DFT results

DFT (PBE) predicts that Al2NbO8Ta in Cm (+3.6% biaxial strain in the (001) plane, other dimensions held) has a me* of 1.69 m0.
DFT (LDA) gives Al4SSeTe2 in P3m1 a me* of 0.42 m0.
DFT (PBE) gives AuBr6Cs2In in Pmn21 a mh* (harmonic average over directions) of 1.689 m0.
DFT (PBEsol) gives AlGaN2 in P4/mmm (on the lattice of ScAlN2) (remark: without LO-TO splitting) a highest optical phonon frequency at Γ of 539 cm-1.
SevenNet-0 (machine-learned potential) gives AlIn5P6 in Cm a ΔEf of -0.28 eV atom⁻¹.
DFT (PBE) gives RuCuAl in F-43m (+3% biaxial strain in the (111) plane) an a-axis length of 5.703 Å, a D_calc of 6.891 g/cm³, an avg. NN distance rNN of 2.439 Å, a minimum distance from Ru to its nearest neighbors of 2.438 Å, a longest Ru bond length in the first coordination shell of 2.482 Å and a strain component in the direction normal to (111) of -4.843 %.
PW91 predicts that LuRbSe2 in R-3m (+3% uniaxial strain along [0001], other dimensions held) has a theoretical minimum direct band gap of 2.198 eV.
revPBE predicts that AgBr2Cu in R3m (+1.5% uniaxial strain along [0001]) has a me* of 0.21 m0.
r²SCAN+D3(BJ) predicts that Mo3S8Ta in P-6m2 (+4.5% uniaxial strain along [0001], other dimensions held) has a theoretical energy gap of 0.00 eV.
r²SCAN+rVV10 predicts that SSeSn2 in Pmn21 has a D_calc of 5.584 g/cm³, an avg. NN distance rNN of 2.688 Å, an a-axis length of 4.038 Å, a cell parameter along the b axis of 11.34 Å, a lattice parameter c of 4.525 Å and an average distance from the Sn site to its 3 nearest neighbors of 2.703 Å.
PET-OMat-S (machine-learned potential) gives PdNi3Ge4 in Pm a bulk elastic modulus of 129 GPa.
DFT (PBEsol) gives AgW3 in Cmmm a density of states N(E) averaged over approximately EF ± 0.2 eV of 0.608 states/eV per atom and an average band velocity magnitude at EF of 5.416 10⁵ m/s.
Measurements on unstrained SiO2 (P6222) find a volume of 13.23 Å³/atom (diffraction). DFT (PBEsol) predicts that SiO2 in P6422 (-1% uniaxial strain along [11-20]) has an atomic volume of 13.8 Å³ per atom.
AM05 predicts that an ultrathin sheet of Mo2ReS6 has a density of states N(E) averaged over approximately EF ± 0.2 eV of 0.479 states/eV per atom.
optB88-vdW predicts that AgBiO2 in R-3m has a bulk elastic modulus of 84 GPa.
DFT (PBEsol) predicts that Pb7Bi4Se13 in C2/m has a minimum distance from Se to its nearest neighbors of 2.774 Å and a longest Se bond length in the first coordination shell of 3.605 Å.
As measured, unstrained Si (Fd-3m) has a highest zone-centre phonon of 523 cm⁻¹ (298 K, Raman scattering). Stillinger-Weber (force field) gives R8 silicon (+0.5% uniaxial strain along [0001]) (remark: without LO-TO splitting) a highest optical phonon frequency at Γ of 540 cm-1.
CHGNet 0.3.0 (machine-learned potential) predicts that Al3GaN4 in P-4m2 (-2.4% biaxial strain in the (110) plane) has an atomic volume of 10.7 Å³ per atom.
As measured, CeNi2B2C (I4/mmm) has a band gap of 0 eV (LuNi2B2C type, a metal, no gap). DFT (PBEsol) predicts that cerium nickel borocarbide in I4/mmm has a theoretical energy gap of 0.00 eV.
DFT (PBE) predicts that Al2CaO6Zr in R32 has a ΔEf of -3.06 eV atom⁻¹.
DFT (PBEsol) gives AlIn2N6Sc3 in Cm (remark: doubtful) a mh* (harmonic average over directions) of 0.537 m0.
DFT (PBE) predicts that MoSi4Zr in P2 (+1.6% uniaxial strain along [001], other dimensions held) has an avg. NN distance rNN of 2.584 Å, a minimum distance from Zr to its nearest neighbors of 2.654 Å and a longest Zr bond length in the first coordination shell of 3.362 Å.
DFT (LDA) predicts that Cd2SeTe in P3m1 has an atomic volume of 30.5 Å³ per atom.
DFT (r2SCAN) predicts that Na5LiS6 in Amm2 has a lowest optical phonon frequency at Γ (imaginary shown as negative) of -35.59 cm-1.
rSCAN predicts that B4CrMo in P6/mmm has a density of states N(E) averaged over approximately EF ± 0.4 eV of 0.273 states/eV per atom and a highest spin magnetic moment among all atomic sites of 2.459 μB.
optB88-vdW predicts that 3R-AgO2Sc has an atomic volume of 14.0 Å³ per atom.
DFT (PBE) gives In2N5Sc2Y in Cm (-3% biaxial strain in the (001) plane, other dimensions held) (remark: doubtful) a mh* (harmonic average over directions) of 0.476 m0 and a strain energy of 33.76 meV atom⁻¹.
DFT (PBE) predicts that an ultrathin sheet of tin diselenide has an electron affinity (EA) of 5.28 eV.
PET-OMAD-S (machine-learned potential) predicts that Ge3P4 in Fd-3m has a bulk elastic modulus of 86 GPa.
PBE0@PBE predicts that Mo4SSe7 in Cm (+0.8% biaxial strain in the (100) plane) has a theoretical energy gap of 1.80 eV.
HSE06@PBE predicts that MoTe4W in P-3m1 (+1.5% biaxial strain in the (0001) plane) has a theoretical energy gap of 1.05 eV.
DFT (PBEsol) gives KLaSn2O6 in P4/mmm (+0.8% biaxial strain in the (100) plane) an atomic volume of 13.5 Å³ per atom.